How well do first-principles methods describe vacancy-ordered double perovskite Rb2TeCl6 (Fm-3m)?

Highest zone-center phonon (calculated without LO-TO splitting)
- lab: 300 cm⁻¹ (powder, Raman)
- calculated, PET-OMat-S (machine-learned potential): 278.8 cm⁻¹
- calculated, DFT-PBE: 276.7 cm⁻¹
- calculated, PET-OMAD-S (machine-learned potential): 285.6 cm⁻¹
- calculated, DFT-PBEsol: 287.9 cm⁻¹
- calculated, revPBE+D3(BJ): 285 cm⁻¹
- calculated, DFT (LDA): 295.3 cm⁻¹
- calculated, r2SCAN+rVV10: 297 cm⁻¹
- calculated, DFT-r2SCAN: 291.8 cm⁻¹

Volume
- lab: 29.66 Å³/atom (diffraction)
- lab: 29.77 Å³/atom (diffraction)
- calculated, vdW-DF2: 31.88 Å³/atom
- calculated, MACE-MPA-0 (machine-learned potential): 33.15 Å³/atom
- calculated, SevenNet-l3i5 (machine-learned potential): 32.69 Å³/atom
- calculated, DFT-PBE: 32.36 Å³/atom
- calculated, SCAN: 29.65 Å³/atom
- calculated, PET-OMat-S (machine-learned potential): 32.71 Å³/atom
- calculated, RPBE: 37.28 Å³/atom
- calculated, TPSS: 33.93 Å³/atom
- calculated, revPBE+D3(BJ): 30.57 Å³/atom
- calculated, DFT-PBEsol: 29.48 Å³/atom
- calculated, r2SCANh: 30.37 Å³/atom
- calculated, DFT (LDA): 26.6 Å³/atom
- calculated, DFT-r2SCAN: 30.2 Å³/atom
- calculated, r2SCAN+rVV10: 29 Å³/atom

Density
- lab: 3.146 g/cm³
- lab: 3.15 g/cm³ (K2PtCl6 type, 298 K, pycnometry)
- calculated, r2SCAN+rVV10: 3.25 g/cm³
- calculated, r2SCANh: 3.11 g/cm³
- calculated, DFT-r2SCAN: 3.1 g/cm³
- calculated, rev-vdW-DF2: 3.21 g/cm³
- calculated, DFT-PBE: 2.897 g/cm³
- calculated, HSEsol: 3.17 g/cm³
- calculated, vdW-DF-cx: 3.16 g/cm³
- calculated, DFT-PBEsol: 3.182 g/cm³